Computed values

formula	space group	system	functional	remark	calculated band gap [eV]	experiment
Ir3Ti4V	I4/mmm	-	DFT (LDA)	-	0.00	-
AsKZn	P63/mmc	-	r2SCANh	-	1.37	-
AgAlHg2O4	I-42m	-	HISS	doubtful	1.31	-
scheelite-type ScVO4	I41/a	+0.75% biaxial strain in the (001) plane	r2SCANh	-	3.71	unstrained ScVO4 (I41/amd): optical gap = 3.49 eV (77 K, lowest band of the luminescence excitation spectrum)
ThIn2F6	P-62m	-	DFT-HSE06	-	3.00	-
Al3RhSn2Ti3	P-62m	-	DFT-HSE06	-	0.00	-
Ga2Se2SrTe2	Cccm	-	HISS	-	2.16	-
Br2Ca	R-3m	-	M05	-	6.90	-
N2ScZr	P4/mmm	ε_[110] = -1.5%, uniaxial	HISS	-	0.00	-
Bi3InSe6	R3m	-	HSE06+D3(BJ)	-	0.77	Bi1.5In0.5Se3 (alloy, R-3m): band gap = 0.6 eV (film, optical)
MnP-type PW	Pnma	biaxially strained by -1% in the (010) plane	DFT-PBEsol	-	0.00	unstrained PW (B31, Pnma): band gap = 0 eV (a metal, no gap)
wurtzite InP	P63mc	-4.5% biaxial strain in the (10-10) plane, other dimensions held	evGW0@PBEsol	-	1.64	InP (P63mc): band gap = 1.42 eV (nanostructure, 300 K, photoluminescence)
Ca5SSeTe3	Cm	at the lattice parameters of Sr5Te3SSe	DFT-HSE06	-	2.72	-
Co4Mn	I4/m	-	DFT-PBEsol	doubtful	0.00	-
Mo4W5	I4/mmm	under 10 GPa pressure	WC	-	0.00	-
MgS3Zn2	I-4m2	under 2 GPa pressure	vdW-DF3-opt1	-	2.47	-
Ba2O5Y2	C2/m	-	EV93	-	3.33	-
Sb4Te4I3Cl	Cm	-	GW (G0W0@r2SCAN)	-	1.18	-
B5Bi2As2Sb	R3m	+2% biaxial strain in the (0001) plane, other dimensions held	B1WC	-	1.00	-
Al2BiLaO6	R3	-	CAM-B3LYP+SOC	-	7.03	-
Cd4Mg2S3Se3	P3m1	biaxially strained by +1% in the (0001) plane	r2SCAN0	-	3.01	-
CuScS2	I-42d	+3.38% shear strain between [001] and [110]	AM05+U	-	1.62	unstrained CuScS2 (P3m1): band gap = 1.8 eV (optical absorption)
NiSn4	I4/mmm	+2.4% biaxial strain in the (001) plane	DFT-HSE06	-	0.00	-
CInTa2	R3m	-	DFT-HSE06	-	0.00	-